Within HSE06, Ti [Pm-3n, cubic] is found to have a volume of 18.0 A^3/atom. Measurements on Ti (P63/mmc) find a volume of 17.64 Å³/atom (diffraction). B3P2Sb [Imm2] (at 4 GPa) was studied in PET-OMat-S (machine-learned potential), where its volume equals 13.2 A^3/atom. In7Al [Fm-3m, cubic] was studied in r2SCAN-L (remark: doubtful), where its density of states within about 0.2 eV of the Fermi energy equals 0.478 states/eV per atom. Within r2SCAN+D3(BJ)-ATM, KRbTl2O2 [Cm, monoclinic] is found to have an effective mass of electrons of 0.41 m_0. HgI2Cl [P1] was studied in rVV10, where its ΔEf equals -0.60 eV/atom. NbO2 [P6_3/mmc, hexagonal] was studied in SCAN+rVV10, where its volume equals 12.2 A^3/atom. As measured, NbO2 (I41/a) has a volume of 11.72 Å³/atom (diffraction). Zr3AuAl3Si2 [P-62m, hexagonal] was studied in optB86b-vdW, where its density of states within about 0.2 eV of the Fermi energy equals 0.596 states/eV per atom. Ti2CuPd5 [I4/mmm, tetragonal] (-3.6% biaxial strain in the (001) plane) was studied in EAM (force field), where its elastic strain energy equals 16.08 meV atom⁻¹ and its direction-averaged in-plane stress σip (positive for tension) equals -5.258 GPa. Sb3AlN3P [P3m1, trigonal] was studied in MN15-L, where its computed bandgap energy equals 0.00 eV. Within r2SCAN+rVV10, Ba3Hf2TiO9 [P-3m1, trigonal] is found to have a computed Eg (direct) of 3.267 eV. Within LDA, LiGaS2 [I-42d] is found to have a hole eff. mass (directional harmonic avg.) of 0.563 m_0. GeSi7C8 [F-43m, cubic] was studied in GFN1-xTB (tight binding), where its effective mass of electrons equals 0.43 m_0.